Computed values

PBEsol+U predicts that Co2WMoO8 (P2) (-3.6% uniaxial strain along [100], other dimensions held) has a magnetic moment of 0.50 μB/atom.
r2SCAN+D4 predicts that AuSbPBr (P3m1) (at 2 GPa) has a theoretical band gap of 0.00 eV.
PET-MAD-S 1.6 (machine-learned potential) gives HgMgSeTe (R3m) an elastic constant C44 of 13.75 GPa, a Poisson's ratio (Hill average) of 0.344, a longitudinal speed of sound in a polycrystal of 3.258 km/s, a transverse speed of sound in a polycrystal of 1.588 km/s and an elastic Debye temperature of 168.9 K.
MACE-MPA-0 (machine-learned potential) gives GaGeSiO6 (P2) (+1.5% biaxial strain in the (010) plane) a volume of 16.7 Å³/atom.
PBE gives Ba2SbVO6 (P4/mmm, no. 123) ((100)-layered antiferromagnetic order) a density of 6.470 g/cm³ and a mean distance to the nearest neighbour of 2.189 Å.
PET-OMat-S (machine-learned potential) predicts that Sc2In3YN6 (Cm, no. 8) has a shear modulus (Hill average) of 91.44 GPa and a Young's modulus (Hill average) of 230.7 GPa.
PBEsol gives tetragonal Ruddlesden–Popper La4Ni3O10 ([001] axis strained by +1.5%, remaining dimensions unchanged) (remark: doubtful) a magnetic moment of 0.01 μB/atom.
r2SCAN+D3(BJ)-ATM predicts that Cs4BiTaCl12 (R-3m, no. 166) (+0.5% isotropic strain within the (0001) plane) has a volume of 32.3 Å³/atom.
MACE-MPA-0 (machine-learned potential) predicts that HfMo2N3 (P-3m1, no. 164) has a bulk modulus of 306 GPa.
PW91 predicts that Fe2CoPt5 (P4/mmm) (on the lattice of Fe2CoNi5) has a magnetic moment of 0.97 μB/atom.
PW91 gives Mn2Al2PbSn (P4mm, no. 99) (remark: doubtful: it includes the strain energy of another functional's geometry) a formation energy of 0.07 eV/atom.
GW (G₀W₀@PBE) gives wurtzite GaP (P63mc, no. 186) a theoretical smallest direct gap of 2.154 eV. When GaP (P63mc) is measured, the band gap is 2.19 eV (nanostructure, film, 10 K, photoluminescence excitation).
PBEsol gives ordered Si0.5Ge0.5 (P21/m, no. 11) (-2% isotropic strain within the (001) plane) a lattice constant a of 5.423 Å, a lattice constant b of 3.845 Å, a lattice constant c of 7.933 Å, a density of 4.045 g/cm³, a mean distance to the nearest neighbour of 2.356 Å and a shortest distance from Si to its first shell of neighbours of 2.336 Å.
PBE gives ordered Mo0.5W0.5Sb (P-3m1, no. 164) a density of states at the Fermi level of 0.464 states/eV per atom.
PET-OMat-S+D3(BJ) (machine-learned potential) predicts that W2Se3Te (Imm2) (-3.6% biaxial strain in the (010) plane, other dimensions held) has an energy relative to the unstrained cell of 38.06 meV/atom and a mean in-plane stress, positive in tension of -8.552 GPa.
PET-MAD-S 1.6 (machine-learned potential) predicts that Au3AsS3 (R3c, no. 161) has a volume of 22.2 Å³/atom.